InSiTe3 (P-31m), +0.8% biaxial strain in the (0001) plane
functional: HSE03
calculated energy gap: 0.9 eV

β-Ni4Mo
functional: HSE06
calculated energy gap: 0.0 eV
experiment: band gap 0 eV (metallic, no gap)

Y2B (No. 166), on the lattice of Y2C
functional: PBEsol
calculated energy gap: 0.0 eV

Mg8SeSTe6 (Pm), +1% uniaxial strain along [010]
functional: HSE06
calculated energy gap: 3.3 eV

Co2NiAl3 (P4/mmm)
functional: HISS
calculated energy gap: 0.0 eV

Al6Si5 (No. 167)
functional: evGW0@r²SCAN
calculated energy gap: 0.9 eV

MgYCu4 (F-43m)
functional: HISS
calculated energy gap: 0.0 eV

BiInAg2Cl6 (No. 146)
functional: PBEsol
calculated energy gap: 2.4 eV